Crystal & Space group & System & observed & Method & Remark & Result \\
\hline
ZrGe2S2Se4 & No. 5 & - & - & r2SCAN+rVV10 & doubtful: it relaxed to a cell whose proportions differ from the given one's by over 8% & lowest Γ-point phonon frequency excluding acoustic modes (imaginary reported as negative) -26.36 cm⁻¹ \\
MgZn3S4 & No. 156 & on the lattice of MgCd3S4 & - & HSE06 hybrid DFT & - & avg. NN distance r_NN 2.496 Å; mean bond length between the Zn site and its 4 nearest neighbours 2.511 Å \\
CdPbF6 & No. 148 & +3% biaxial strain in the (0001) plane, other dimensions held & - & DFT-LDA & - & lowest Γ-point phonon frequency excluding acoustic modes (imaginary reported as negative) 71.84 cm⁻¹ \\
vacancy-ordered double perovskite Rb2SnCl6 & - & -1% uniaxial strain along [001] & unstrained Rb2SnCl6 (Fm-3m): optical gap = 4.42 eV (powder, diffuse reflectance) & HSE06 hybrid DFT & - & calculated E_gap 3.87 eV \\
Hg2Zn3S5 & R3m & - & - & DFT-LDA & without LO-TO splitting & highest-frequency Γ mode without LO–TO splitting 349 cm⁻¹ \\
CaPtSn & No. 129 & - & - & HSE06 hybrid DFT & - & volume 24.5 Å3/atom \\
LuAu5 & No. 216 & - & - & DFT (PBEsol) & - & volume 18.7 Å3/atom \\
ScNbC2 & No. 166 & on the lattice of TiNbC2 & - & DFT (PBEsol) & - & calculated E_gap 0.00 eV \\
TiZrMo2Si2 & No. 107 & - & - & MACE-MPA-0 (machine-learned potential) & - & lowest Γ-point phonon frequency excluding acoustic modes (imaginary reported as negative) 115.1 cm⁻¹ \\
As4S5 & No. 11 & at 4 GPa & - & r2SCAN+D3(BJ) & - & first-shell As bond distance (max.) 2.499 Å; volume change -14.56 % \\
Hf4GeC2S & No. 187 & - & - & DFT-LDA & - & calculated E_gap 0.00 eV \\
Mg3Zn2O5 & C2/m & - & - & MS0 & - & volume 9.5 Å3/atom \\